We ran MACE-MPA-0 (machine-learned potential) on Nb2ZrTiO8 (Pmm2) and found that its atomic volume is 11.1 Å³ per atom.
We ran MACE-MPA-0 (machine-learned potential) on orthorhombic ordered Ge0.5Si0.5O2 (C222_1, orthorhombic) (+2% biaxial strain in the (001) plane) and found that its atomic volume is 16.3 Å³ per atom.
When Ba2H6CoO6 (P21/c) is calculated with SevenNet-l3i5 (machine-learned potential), the atomic volume is 11.1 Å³ per atom. In experiments on it, the volume is 10.73 Å³/atom (298 K, diffraction).
When Ge3HfTi2O9 (Cmmm) (at 2 GPa) is calculated with PET-MAD-S 1.6 (machine-learned potential), the atomic volume is 12.5 Å³ per atom.